When PbZn3O4 (space group P-4m2) is calculated with MACE-MPA-0 (machine-learned potential), the average volume per atom is 14.5 Å³ per atom.
When rhombohedral BaTiO3 (space group R3m) (+2.25% uniaxial strain along [11-20]) is calculated with BEEF-vdW, the average volume per atom is 13.7 Å³ per atom. When unstrained BaTiO3 (R3m) is measured, the volume is 12.84 Å³/atom (diffraction).
When La2Pt (space group I4/mcm) is calculated with vdW-DF-cx, the average volume per atom is 28.0 Å³ per atom.
We ran GGA-PBEsol on CaBePH (space group P3m1) and found that its average volume per atom is 13.0 Å³ per atom.
When HfPd2 (space group P6/mmm) is calculated with PET-OMat-S (machine-learned potential), the average volume per atom is 17.2 Å³ per atom.
We ran r²SCAN on Hf3NbAl2 (space group P-3m1) and found that its average volume per atom is 19.1 Å³ per atom.
We ran r²SCAN+rVV10 on ZrW2S5Se (space group Cm) (+1.5% (001) biaxial strain) and found that its average volume per atom is 20.7 Å³ per atom.
When MgYAlSi2 (space group P3m1) is calculated with r²SCAN+SOC, the average volume per atom is 21.3 Å³ per atom.
We ran r²SCAN+D3(BJ)-ATM on Y3Sc2Al2N7 (space group R-3m) and found that its average volume per atom is 11.8 Å³ per atom.
We ran PET-OMat-S (machine-learned potential) on CsCuS (space group Cmcm) and found that its average volume per atom is 34.5 Å³ per atom.
When CaInN (space group P4/nmm) is calculated with optB88-vdW, the average volume per atom is 18.6 Å³ per atom.
When ZnGePAs (space group R3m) (at 4 gigapascals) is calculated with optB86b-vdW, the average volume per atom is 20.6 Å³ per atom.
When TiIrBi (space group F-43m) is calculated with PET-OMAD-S (machine-learned potential), the average volume per atom is 20.2 Å³ per atom.
When scheelite zirconium germanate is calculated with HSE, the average volume per atom is 10.4 Å³ per atom. Experiment gives it a volume of 10.41 Å³/atom (diffraction).
When Ge4RuP4 (space group P1) is calculated with PET-MAD-S 1.6 (machine-learned potential), the average volume per atom is 18.3 Å³ per atom.
We ran r²SCAN on NaN3 (space group C2/m) and found that its average volume per atom is 13.8 Å³ per atom.
When CdAlBiSe (space group R3m) is calculated with GGA-PBEsol, the average volume per atom is 30.0 Å³ per atom.
When SnSi3Ge4 (space group P3m1) (at 1.5 gigapascals) is calculated with GFN1-xTB (tight binding), the average volume per atom is 23.8 Å³ per atom.
When MgZn2O3 (space group I4/mmm) (+2.25% (001) biaxial strain) is calculated with rigid-ion Morse (force field), the average volume per atom is 9.5 Å³ per atom.
When Ba3SrNb2O9 (space group P-3m1) is calculated with GGA-PBEsol, the average volume per atom is 15.5 Å³ per atom. In the lab, Ba3SrNb2O9 (P63/mmc) shows a volume of 16.33 Å³/atom (diffraction).
When W3Rh5 (space group Amm2) is calculated with GGA-PBEsol, the average volume per atom is 14.2 Å³ per atom.
When Pb2MgSSe2 (space group Imm2) is calculated with LDA, the average volume per atom is 24.1 Å³ per atom.
We ran GGA-PBEsol on Ag2AuTlTiS4 (space group P-42m) and found that its average volume per atom is 24.4 Å³ per atom.
When ScVB4 (space group P6/mmm) is calculated with MS-B86bl, the average volume per atom is 8.9 Å³ per atom.
We ran MS0 on CaPdAlSi2 (space group I-4m2) (+1.2% (100) biaxial strain) and found that its average volume per atom is 17.9 Å³ per atom.
We ran PET-OMAD-S+D3(BJ) (machine-learned potential) on scandium tantalate (space group C2/c) and found that its average volume per atom is 10.6 Å³ per atom.
We ran MACE-MPA-0 (machine-learned potential) on AgAl4 (space group P-6m2) and found that its average volume per atom is 16.7 Å³ per atom.
When InGa2 (space group C2/m) is calculated with HISS, the average volume per atom is 20.9 Å³ per atom.
We ran rVV10 on Sn2PtS4Se2 (space group C2/m) (+1% biaxial strain in the (100) plane) and found that its average volume per atom is 23.5 Å³ per atom.
We ran PET-OMAD-S (machine-learned potential) on Ti3Pd (space group Cmcm) and found that its average volume per atom is 15.8 Å³ per atom.
We ran r²SCAN on TaNbVN3 (space group Amm2) and found that its average volume per atom is 10.1 Å³ per atom.
When KMgBiCl6 (space group P312) is calculated with PBEsol+D3, the average volume per atom is 28.1 Å³ per atom.